Computed values

GAM run on NaBaLaBr6 in No. 143 (remark: doubtful) finished: calculated band gap = 1.74 eV
HSE06 run on Al2BP2As in P3m1, -1% biaxial strain in the (10-10) plane finished: calculated band gap = 1.69 eV
HSE06 run on litharge (PbO), uniaxial strain ∥ [100]: -0.8% finished: calculated band gap = 1.91 eV [experimental value: unstrained PbO (α-PbO litharge, tetragonal, P4/nmm): band gap = 1.92 eV]
HSE06 run on Mg4O3S in I-42m, at 12 GPa finished: calculated band gap = 5.35 eV
r2SCANh run on SrIn2O4 in No. 63 finished: calculated band gap = 2.90 eV [experimental value: SrIn2O4 (tunnel structure, Pnma): band gap = 3.6 eV]
HSE06 run on YZrTi2P2 in No. 107 finished: calculated band gap = 0.00 eV
r2SCAN run on Hf2N2S in No. 139 finished: calculated band gap = 1.94 eV
LDA run on PbSiO4 in C2221, on the lattice of SnSiO4 (remark: doubtful: it relaxed to a cell whose proportions differ from the given one's by over 8%) finished: calculated band gap = 1.42 eV
PBEsol run on Al7As2Sb5 in R3m, +2% uniaxial strain along [11-20], other dimensions held finished: calculated band gap = 0.23 eV
DD-RSH-CAM run on Bi2STeI2 in No. 156 finished: calculated band gap = 1.75 eV
HISS run on Mg3STe2 in No. 44 finished: calculated band gap = 3.23 eV
LDA (VWN) run on VNi5 in No. 2 finished: calculated band gap = 0.00 eV
r2SCAN run on BaBiBS4 in C2/m finished: calculated band gap = 2.34 eV [experimental value: band gap = 2.34 eV (experimental value quoted from Geng et al.)]
HSE06 run on Pb4CdS3Se2 in No. 107, biaxial ε_∥ = +2.25%, (110) plane finished: calculated band gap = 0.89 eV
HSE06 run on WTi5 in No. 155, fixed WAl5 cell finished: calculated band gap = 0.00 eV
HSE06 run on chalcopyrite ZnSnN2 finished: calculated band gap = 1.23 eV
r2SCAN+SOC run on CdZn2Ga in P4/mmm, on the lattice of AuZn2Ga finished: calculated band gap = 0.00 eV
HSE06 run on Sr2IrZn in No. 160 finished: calculated band gap = 0.00 eV
HSEsol run on PdMg in No. 166 finished: calculated band gap = 0.00 eV
HSE06@PBE run on NaCl-type LiH finished: calculated band gap = 3.99 eV
HSE06 run on B7NP6 in No. 146 finished: calculated band gap = 2.34 eV
M06-SX run on YPt2Ag in No. 139 finished: calculated band gap = 0.00 eV
HSE06 run on TiSiC2 in No. 115, external pressure of 10 GPa finished: calculated band gap = 1.52 eV
MS2 run on TaNb2Pt3Al6 in No. 65 finished: calculated band gap = 0.00 eV